Calculated properties

| Formula | Space group | System | Theory | Remark | Result | expt. |
|---|---|---|---|---|---|---|
| NbTaV | Imma | +1.5% [100]/[001] shear strain | hybrid DFT (HSE06) | - | density of states within about 0.2 eV of the Fermi energy 0.878 states/eV per atom; energy relative to the unstrained structure 0.447 meV per atom; stress in shear 0.605 GPa | - |
| MgZrRhAl | F-43m | - | PET-OMat-S (machine-learned potential) | - | average volume per atom 16.9 A^3/atom | - |
| HfTaAg | P4/nmm | - | MACE-MPA-0 (machine-learned potential) | - | lowest optical phonon frequency at Γ (imaginary shown as negative) 64.08 cm⁻¹ | - |
| Rh4IrPtCu6 | Cm | - | SOGGA | - | average volume per atom 12.6 A^3/atom | - |
| WNbMo3 | R3m | - | MACE-MPA-0 (machine-learned potential) | - | elastic stiffness coefficient c44 150.3 GPa; ν_H 0.333; polycrystalline longitudinal sound velocity 6.407 km s⁻¹; polycrystalline shear wave velocity 3.204 km s⁻¹; Debye temperature from elastic constants 422.6 K | - |
| Ni3Pd3In2Sn4 | Imm2 | - | DFT (r2SCAN) | - | theoretical density 8.838 g/cc; mean nearest-neighbour distance 2.641 Å; lattice parameter along the a axis 8.689 Å; b lattice parameter 9.446 Å; lattice constant c 5.493 Å; mean interatomic distance between nickel and its 10 nearest neighbouring atoms 2.701 Å | - |
| ordered Mg0.5Cd0.5O | Pmmn | - | MS-B86bl | - | CBM effective mass 0.23 m0 | - |
| InGaZnO4 | R3m | under 4 GPa pressure | SCAN | - | calculated E_gap 1.72 eV | InGaZnO4 (R-3m) at ambient pressure: band gap = 3.5 eV (single crystal) |
| Sb2O2Se | P2_1/m | - | HSE06+D3(BJ) | - | calculated E_gap 2.26 eV | - |
| Ca2GeAl | Cmcm | - | DFT-PBEsol | - | formation enthalpy -0.47 eV per atom | - |
| AuCuZn4 | C2/m | - | DFT (LDA) | - | average volume per atom 13.0 A^3/atom | - |
| TiPdAl | P6_3/mmc | - | DFT (r2SCAN) | - | density of states within about 0.2 eV of the Fermi energy 0.702 states/eV per atom; Drude plasma energy ħω_p averaged over directions 4.654 eV; basal-plane Drude plasma energy ħω_p 2.957 eV; Drude plasma energy ħω_p along the c axis 6.891 eV; orientationally averaged ρλ figure of merit 10.22 10⁻¹⁶ Ω m²; ρ_0λ within the basal plane 22.08 10⁻¹⁶ Ω m² | - |
| Ba2Ni3 | P-3m1 | - | PET-OMat-S (machine-learned potential) | without LO-TO splitting | ω_max(Γ) 235 cm⁻¹ | - |
| HgTe | P3_221 | biaxial ε_∥ = +2%, (11-20) plane | PET-OMAD-S (machine-learned potential) | - | average volume per atom 30.5 A^3/atom | unstrained HgTe (F-43m): volume = 33.85 Å³/atom (diffraction) |
| ScSeF | C2/m | biaxial ε_∥ = +1.5%, (001) plane | MACE-MPA-0+D3(BJ) (machine-learned potential) | - | average volume per atom 18.2 A^3/atom | - |
| EuCuCoP2 | I-4m2 | - | MACE-MPA-0 (machine-learned potential) | - | lowest optical phonon frequency at Γ (imaginary shown as negative) 109.7 cm⁻¹ | - |